trigonal ordered Mg0.5Zn0.5O (P3m1), (0001) biaxial strain, ε = +1.5%; PET-OMat-S+D3(BJ) (machine-learned potential); volume 12 Å³ per atom
cubic MnNiGeSn (F-43m); PET-OMat-S (machine-learned potential); volume 17 Å³ per atom
rhombohedral ZrMg2SiO6 (R3); MACE-MPA-0 (machine-learned potential); volume 10 Å³ per atom
rhombohedral ordered CdS0.8Se0.2 (R3m); GGA-PBEsol; volume 25 Å³ per atom
tetragonal ordered Sc0.5In0.5N (P4/mmm); GGA-PBE; volume 12 Å³ per atom
monoclinic InTeI (P2_1/c); optB88-vdW; volume 37 Å³ per atom [experiment: volume = 38.96 Å³/atom (diffraction)]
rhombohedral Co3Ru2Si10 (R-3m); GGA-PBE; volume 14 Å³ per atom
rhombohedral Al2Ga3As4Sb (R3m); DFT-LDA; volume 23 Å³ per atom
rhombohedral BiFe3Li2O8 (R-3m); PBE+U; volume 12 Å³ per atom
tetragonal Ni9PtFeMn (P4mm), (110) biaxial strain, ε = -2.4%; GGA-PBEsol; volume 11 Å³ per atom
hexagonal ordered W0.375Mo0.625N (P-6m2), at 10 GPa; MACE-MPA-0 (machine-learned potential); volume 10 Å³ per atom
ZnO; GGA-PBE; volume 12 Å³ per atom [experiment: volume = 11.90 Å³/atom (293 K, diffraction)]
LaScO3 (P3m1), at 8 GPa; r²SCAN; volume 13 Å³ per atom [experiment: LaScO3 (Pnma) at ambient pressure: volume = 13.31 Å³/atom (diffraction)]
trigonal MnMgO2 (P3m1); PET-OMat-S (machine-learned potential) (remark: not the ground state); volume 13 Å³ per atom
cubic ZnMn (Pm-3m); GGA-PBEsol; volume 13 Å³ per atom [experiment: volume = 14.47 Å³/atom (diffraction)]
WTi2VSi4 (Pmm2); GGA-PBE; volume 14 Å³ per atom